DFT results

Task: estimate the DFT (r2SCAN) result for antifluorite Li2Se.
Answer: average volume per atom 18 Å3/atom
When Li2Se (Fm-3m) is measured, the volume is 18.05 Å³/atom (diffraction).

Task: estimate the DFT (r2SCAN) result for LiAlGe (P4/nmm).
Answer: average volume per atom 18 Å3/atom
Experimentally, LiAlGe (F-43m) has a volume of 17.81 Å³/atom (293 K, diffraction).

Task: estimate the DFT-PBEsol result for Ti (P6/mmm) (at 6 GPa) (remark: without LO-TO splitting).
Answer: highest phonon wavenumber at q = 0 (without LO–TO splitting) 234 1/cm

Q: What does DFT-PBEsol give for face-centered cubic Pt (ε_[110] = -1.6%, uniaxial)?
A: The density is 21.63 g/cc, the average nearest-neighbour interatomic distance is 2.726 Å, the shortest center-to-vertex distance in the Pt coordination polyhedron is 2.726 Å, the longest Pt–X distance (X = first-shell neighbor) is 2.783 Å and the average Poisson strain is 0.613 %.
In experiments on unstrained Pt (fcc, Fm-3m), the density is 21.44 g/cm³ (298 K).

Task: estimate the DFT (r2SCAN) result for YLi2B2C (I4/mmm).
Answer: lowest ω_opt(Γ) (< 0 if imaginary) 152.3 1/cm

Q: What does EAM (force field) give for hcp Ag?
A: The average volume per atom is 17 Å3/atom.
Measurements on it find a volume of 17.81 Å³/atom (diffraction).

Task: estimate the DFT-PBEsol result for tetragonal GeO2 ((001) plane strained biaxially by +0.75%).
Answer: transverse sound velocity vt of the polycrystalline aggregate 4.594 km/s and Debye characteristic temperature from elastic data 716.0 K
As measured, unstrained GeO2 (rutile, P42/mnm) has a transverse speed of sound of 4.9 km/s (298 K). As measured, unstrained GeO2 (tetragonal, P42/mnm) has a Debye temperature of 870 K.

Q: What does DFT-PBEsol give for rock-salt SrS (P = 6 GPa)?
A: The mean phonon thermal conductivity κph at a temperature of 300 K is 25.32 W m⁻¹ K⁻¹ and the κl,avg (300 K, no isotope scattering) is 25.75 W m⁻¹ K⁻¹.